Volume, by material and method

C3H4KN9O3 (P-1)
- calculated, r2SCAN+rVV10: 10.91 Å³/atom
- measured: 11.72 Å³/atom (200 K, diffraction)

NaZn2(HPO4)(PO4) (P-1)
- calculated, DFT (r2SCAN): 12.79 Å³/atom
- calculated, r2SCAN+rVV10: 12.52 Å³/atom
- measured: 12.90 Å³/atom (297 K, diffraction)

Pb9As4S15 (R3m)
- calculated, r2SCAN+rVV10: 25.42 Å³/atom
- measured: 25.38 Å³/atom (diffraction)

HoPd2Si2 (I4/mmm)
- calculated, DFT (r2SCAN): 16.81 Å³/atom
- calculated, SCAN+rVV10: 16.47 Å³/atom
- calculated, PET-OMat-S (machine-learned potential): 17.08 Å³/atom
- calculated, DFT (PBEsol): 16.67 Å³/atom
- measured: 17.34 Å³/atom (diffraction)

S (C2/c)
- calculated, PBEsol+D3(BJ): 21.43 Å³/atom
- calculated, SevenNet-0+D3(BJ) (machine-learned potential): 26.2 Å³/atom
- calculated, r2SCAN+D3(BJ): 24.53 Å³/atom
- calculated, rev-vdW-DF2: 24.13 Å³/atom
- calculated, HSE06+D3: 27.06 Å³/atom
- calculated, DFT (LDA): 21.64 Å³/atom
- measured: 25.31 Å³/atom (163 K, diffraction)
- measured: 24.55 Å³/atom (163 K, diffraction)

Pb2MnV2O8(OH) (P21/m)
- calculated, r2SCAN+U: 12.96 Å³/atom
- measured: 12.91 Å³/atom (293 K, diffraction)

LaRu2Al2B (P4/mmm)
- calculated, DFT (PBEsol): 16.42 Å³/atom
- calculated, BEEF-vdW: 16.98 Å³/atom
- calculated, OFR2: 16.56 Å³/atom
- calculated, hybrid DFT (HSE06): 16.58 Å³/atom
- calculated, optB88-vdW: 17.08 Å³/atom
- calculated, DFT (r2SCAN): 16.8 Å³/atom
- calculated, DFT (PBE): 16.9 Å³/atom
- calculated, r2SCAN+rVV10: 16.67 Å³/atom
- measured: 16.73 Å³/atom (295 K, diffraction)

C3H2F3N3S (P21/c)
- calculated, r2SCAN+rVV10: 11.98 Å³/atom
- measured: 12.71 Å³/atom (120 K, diffraction)

CaFeOS (P63mc)
- calculated, DFT (PBE): 16.85 Å³/atom
- calculated, DFT (r2SCAN): 17.01 Å³/atom
- measured: 17.29 Å³/atom (293 K, diffraction)

YOCl (P4/nmm)
- calculated, DFT (LDA): 15.83 Å³/atom
- calculated, CHGNet 0.3.0+D3(BJ) (machine-learned potential): 16.78 Å³/atom
- calculated, SCAN: 16.75 Å³/atom
- calculated, HSE06+D3: 16.21 Å³/atom
- calculated, TPSS: 16.9 Å³/atom
- calculated, DFT (PBEsol): 16.36 Å³/atom
- calculated, SevenNet-0 (machine-learned potential): 17.37 Å³/atom
- calculated, DFT (PBE): 17.19 Å³/atom
- measured: 16.75 Å³/atom (diffraction)

Ag2Cu2O3 (I41/amd)
- calculated, SevenNet-l3i5 (machine-learned potential): 13.78 Å³/atom
- calculated, r2SCAN+U: 13.26 Å³/atom
- calculated, DFT (PBE): 13.76 Å³/atom
- calculated, hybrid DFT (HSE06): 13.42 Å³/atom
- calculated, DFT (r2SCAN): 13.19 Å³/atom
- calculated, r2SCAN+rVV10: 13.01 Å³/atom
- calculated, MACE-MPA-0 (machine-learned potential): 13.73 Å³/atom
- measured: 13.22 Å³/atom (diffraction)

Bi7O5F11 (C2)
- calculated, DFT (PBE): 15.65 Å³/atom
- calculated, r2SCANh: 14.81 Å³/atom
- calculated, DFT (r2SCAN): 14.89 Å³/atom
- calculated, PBE+D3: 15.11 Å³/atom
- calculated, MS2: 14.82 Å³/atom
- calculated, DFT (PBEsol): 14.79 Å³/atom
- calculated, optB86b-vdW: 14.95 Å³/atom
- calculated, DFT (LDA): 14.11 Å³/atom
- measured: 14.85 Å³/atom (293 K, diffraction)

Cs2TeCl6 (Fm-3m)
- calculated, DFT (PBEsol): 31.6 Å³/atom
- calculated, DFT (LDA): 28.3 Å³/atom
- calculated, MACE-MPA-0 (machine-learned potential): 35.97 Å³/atom
- calculated, PET-MAD-S 1.6 (machine-learned potential): 32.59 Å³/atom
- measured: 31.65 Å³/atom (diffraction)
- measured: 31.69 Å³/atom (diffraction)

Ba10Al3Ge7 (P63/mcm)
- calculated, DFT (r2SCAN): 34.51 Å³/atom
- measured: 33.89 Å³/atom (diffraction)

SiO2 (P3121)
- calculated, DFT (PBEsol): 12.83 Å³/atom
- calculated, DFT (r2SCAN): 12.61 Å³/atom
- calculated, PW91: 13.44 Å³/atom
- calculated, SevenNet-l3i5+D3(BJ) (machine-learned potential): 12.62 Å³/atom
- calculated, PBE+D3: 12.49 Å³/atom
- calculated, DFT (PBE): 13.43 Å³/atom
- calculated, rigid-ion Morse (force field): 12.68 Å³/atom
- calculated, DFT (LDA): 12.32 Å³/atom
- measured: 12.56 Å³/atom (diffraction)
- measured: 12.58 Å³/atom (diffraction)
- measured: 12.56 Å³/atom (298 K, diffraction)

ThB6 (Pm-3m)
- calculated, r2SCAN+SOC: 9.903 Å³/atom
- calculated, r2SCAN+D4: 9.822 Å³/atom
- calculated, DFT (r2SCAN): 9.91 Å³/atom
- calculated, DFT (PBEsol): 9.74 Å³/atom
- calculated, SevenNet-0 (machine-learned potential): 9.915 Å³/atom
- calculated, MACE-MPA-0 (machine-learned potential): 9.874 Å³/atom
- calculated, DFT (PBE): 9.91 Å³/atom
- measured: 9.94 Å³/atom (diffraction)
- measured: 9.80 Å³/atom (diffraction)